First-principles data

Ag3AsS4 in I-42m was studied in PET-MAD-S 1.6 (machine-learned potential), where its volume equals 22.8 Å³ per atom. Experiment gives Ag3AsS4 (Pmn21) a volume of 22.33 Å³/atom (diffraction).
Within PBEsol, InCuHfSeS2 in P21/m is found to have a volume of 21.7 Å³ per atom.
Within PBEsol, LaTiO3 in C2/m is found to have a volume of 14.8 Å³ per atom. Experimentally, LaTiO3 (Pm-3m) has a volume of 12.05 Å³/atom (diffraction).
ordered In0.25Al0.75As in Pmm2 was studied in r2SCAN, where its volume equals 24.1 Å³ per atom.
TiFeCoGa in F-43m was studied in r2SCAN, where its volume equals 11.9 Å³ per atom.
La3PtCu in C2/m was studied in PBEsol, where its volume equals 26.7 Å³ per atom.
Within r2SCAN, Ta8Pt in I4/mmm is found to have a volume of 17.6 Å³ per atom.
Within MACE-MPA-0 (machine-learned potential), Ba2HgAsP in Cmc21 is found to have a volume of 32.4 Å³ per atom.
Zr6IrSe2 in P-62m was studied in PET-OMat-S (machine-learned potential), where its volume equals 20.2 Å³ per atom.
K2CuNbSe4 in Fddd was studied in PBEsol, where its volume equals 28.1 Å³ per atom.
CaLa2ZrO6 in P21/c was studied in r2SCAN+D3(BJ)-ATM, where its volume equals 14.5 Å³ per atom.
andalusite-type Al2GeO5 was studied in r2SCAN, where its volume equals 11.3 Å³ per atom.
Zr6Zn5In in Immm was studied in r2SCAN, where its volume equals 19.0 Å³ per atom.
Ta3Mo3C4N2 in P2 was studied in r2SCAN+SOC, where its volume equals 10.7 Å³ per atom.
Within EAM (force field), Ag2CuAl5 in Cmmm is found to have a volume of 16.2 Å³ per atom.
Zn5Se2Te3 in Imm2 was studied in PBEsol, where its volume equals 25.5 Å³ per atom.
Rb2LiHgF6 in Fm-3m was studied in LDA, where its volume equals 14.1 Å³ per atom.
Within HSE06, AgAl3P2Te2 in P-4m2 is found to have a volume of 25.2 Å³ per atom.
Mg4Rh5Ge in P4/mmm was studied in PET-OMAD-S (machine-learned potential), where its volume equals 14.4 Å³ per atom.
Within r2SCAN, Bi2As2Se3O4 in Amm2 is found to have a volume of 18.6 Å³ per atom.
Within r2SCAN, K2AuBr5 in I4mm is found to have a volume of 33.6 Å³ per atom.
PtCd2Ag2 in Cm was studied in r2SCAN, where its volume equals 17.7 Å³ per atom.
Within MACE-MPA-0 (machine-learned potential), Ta2VFe in Fm-3m is found to have a volume of 15.1 Å³ per atom.
Zr5Ru in P4/mmm was studied in r2SCAN, where its volume equals 21.2 Å³ per atom.